First-principles data

TiS<sub>2</sub> (titanium disulfide) [P6<sub>3</sub>/mmc] by PBE+D3(BJ) => volume 18 Å³ per atom [lab value: TiS2 (C2/m): volume = 39.12 Å³/atom (diffraction)]
ZnCd2Mn3Te6 [P312] by SevenNet-l3i5 (machine-learned potential) (remark: not the ground state) => volume 26 Å³ per atom
AlGa<sub>3</sub>As<sub>4</sub> [Pm-3m] by PET-OMAD-S (machine-learned potential) => volume 19 Å³ per atom
Cd<sub>3</sub>HgTe<sub>4</sub> [P-43m] by r2SCAN => volume 35 Å³ per atom
ScGe<sub>2</sub>InTe<sub>5</sub> [P3m1] by rVV10 => volume 30 Å³ per atom
Na<sub>3</sub>I<sub>2</sub>Br [P-6m2] by PET-OMat-S (machine-learned potential) => volume 33 Å³ per atom
alpha-magnesium chloride by PET-OMat-S+D3(BJ) (machine-learned potential) => volume 22 Å³ per atom [lab value: volume = 21.88 Å³/atom (diffraction)]
Ti<sub>2</sub>VW<sub>3</sub>N<sub>6</sub> [Imm2] by MACE-MPA-0 (machine-learned potential) => volume 10 Å³ per atom
HfSnO<sub>4</sub> [P-4m2] by PBEsol => volume 11 Å³ per atom
rock-salt ScC [Fm-3m] by optB88-vdW => volume 13 Å³ per atom
Hf<sub>3</sub>ZrAl<sub>12</sub> [Amm2] by PBE => volume 17 Å³ per atom
NaLiCo<sub>2</sub>O<sub>4</sub> [C2/m] by PBE => volume 9 Å³ per atom
TaW [Cmmm] by r2SCAN => volume 17 Å³ per atom
3C-silicon carbide by PBEsol => volume 10 Å³ per atom [lab value: volume = 10.35 Å³/atom (diffraction)]
ZnZrO3 [C2/m] by r²SCAN+D3(BJ) => volume 13 Å³ per atom
rutile hafnium oxide by revPBE => volume 13 Å³ per atom [lab value: HfO2 (P21/c): volume = 11.53 Å³/atom (diffraction)]
AlB<sub>2</sub>N<sub>3</sub> [I-4m2] by PBEsol => volume 7 Å³ per atom
NiZnAs<sub>2</sub>Te<sub>2</sub> [Pmn2<sub>1</sub>] by PBEsol => volume 24 Å³ per atom
InAl<sub>4</sub>Sb<sub>5</sub> [R3m] by PBE => volume 31 Å³ per atom
Ge3C [P3m1] by LDA => volume 17 Å³ per atom
Zr<sub>2</sub>RuFeSe<sub>2</sub> [R3m] by PET-OMat-S (machine-learned potential) => volume 18 Å³ per atom
double perovskite strontium aluminum tantalate by PBE => volume 12 Å³ per atom
zinc-blende mercury selenide by PET-MAD-S 1.6 (machine-learned potential) => volume 30 Å³ per atom [lab value: volume = 28.15 Å³/atom (diffraction)]
KPtS<sub>6</sub>I [P312] by PBEsol => volume 27 Å³ per atom
L12 AuAg<sub>3</sub> [Pm-3m] by EAM (force field) => volume 17 Å³ per atom
YAl3N4 [P3m1] by MACE-MPA-0 (machine-learned potential) => volume 12 Å³ per atom
TlInHf<sub>2</sub>O<sub>6</sub> [Amm2] by PBEsol => volume 19 Å³ per atom
LaPd2In [P63/mmc] by PBEsol => volume 21 Å³ per atom [lab value: volume = 21.84 Å³/atom (293 K, diffraction)]
TiAl (titanium aluminide) [P-6m2] by EAM (force field) => volume 17 Å³ per atom
chalcopyrite cadmium germanium arsenide by r2SCAN => volume 25 Å³ per atom
Cd<sub>2</sub>InGa<sub>3</sub>S<sub>8</sub> [C2] by PET-MAD-S 1.6 (machine-learned potential) => volume 24 Å³ per atom
In9Al2GaTe3Se9 [P31m] by PBE+D3(BJ) => volume 30 Å³ per atom